Q: What does r²SCAN+rVV10 give for KInWO4 in C2/m, #12?
A: The average volume per atom is 19.1 Å3/atom.

Q: What does r²SCAN+rVV10 give for LiCAF (LiCAF)?
A: The average volume per atom is 11.4 Å3/atom.
Measurements on it find a volume of 11.57 Å³/atom (diffraction).

Q: What does DFT-r2SCAN give for OsIr3Al4 in Im-3m, #229?
A: The average volume per atom is 13.4 Å3/atom.

Task: estimate the r²SCAN+rVV10 result for YHg3 in P63/mmc, #194.
Answer: average volume per atom 22.9 Å3/atom
Measurements on YHg3 (P63/mmc) find a volume of 22.56 Å³/atom (diffraction).

Q: What does r²SCAN+rVV10 give for LiNb2S4 in R-3m?
A: The average volume per atom is 17.4 Å3/atom.

Task: estimate the r²SCAN+rVV10 result for RbAs4O6Br in R3m, #160.
Answer: average volume per atom 19.5 Å3/atom

Q: What does DFT-r2SCAN give for BaSrSi4 in P-3m1, #164 (no spin)?
A: The average volume per atom is 24.5 Å3/atom.

Q: What does DFT-PBE give for Rb2Sn2Te3 in I213, #199?
A: The average volume per atom is 51.8 Å3/atom.

Task: estimate the r²SCAN+rVV10 result for Ba2Sn2Se3S in Pm, #6.
Answer: average volume per atom 30.2 Å3/atom

Q: What does DFT-r2SCAN give for PuNi3-type ThFe3 in R-3m, #166?
A: The average volume per atom is 16.4 Å3/atom.
Experiment gives it a volume of 16.27 Å³/atom (diffraction).

Q: What does DFT-r2SCAN give for Ti4In2BC in P-3m1, #164?
A: The average volume per atom is 15.6 Å3/atom.

Q: What does DFT-PBEsol give for Sr2PdTiO6 in C2/m?
A: The average volume per atom is 11.8 Å3/atom.

Q: What does DFT-r2SCAN give for ScGe2 (scandium digermanide) in Cmcm, #63?
A: The average volume per atom is 18.4 Å3/atom.

Q: What does DFT-r2SCAN give for LaThB4C4 in P4/m, #83?
A: The average volume per atom is 11.3 Å3/atom.

Q: What does r²SCAN+rVV10 give for K3Sb2 in C2/m, #12?
A: The average volume per atom is 41.6 Å3/atom.

Task: estimate the r²SCAN+U result for Li2CrO2F in P-3m1, #164.
Answer: average volume per atom 8.5 Å3/atom

Q: What does DFT-r2SCAN give for CsIr2In6Ga3 in P6/mmm?
A: The average volume per atom is 22.8 Å3/atom.

Q: What does DFT-PBEsol give for NbSiAs in P4/nmm, #129?
A: The average volume per atom is 15.8 Å3/atom.
In the lab, it shows a volume of 16.04 Å³/atom (diffraction).

Task: estimate the DFT-HSE06 result for matlockite-type calcium hydride chloride.
Answer: average volume per atom 16.9 Å3/atom
Experimentally, CaHCl (P4/nmm) has a volume of 16.96 Å³/atom (diffraction).

Task: estimate the DFT-r2SCAN result for NaBCl4 in I41/a.
Answer: average volume per atom 25.1 Å3/atom

Task: estimate the DFT-r2SCAN result for K3Ag2Au2Se2 in P-3m1, #164.
Answer: average volume per atom 27.6 Å3/atom

Q: What does DFT-r2SCAN give for K6Si2O7 in P21/c, #14?
A: The average volume per atom is 16.9 Å3/atom.
When K6Si2O7 (P21/c) is measured, the volume is 17.05 Å³/atom (diffraction).

Q: What does r²SCAN+rVV10 give for K2MoCl6 (potassium hexachloromolybdate(IV)) in I4/mmm, #139?
A: The average volume per atom is 25.7 Å3/atom.
Experimentally, K2MoCl6 (Fm-3m) has a volume of 26.55 Å³/atom (diffraction).

Task: estimate the r²SCAN+rVV10 result for BaCuSi2P3 in P21/m, #11.
Answer: average volume per atom 21.4 Å3/atom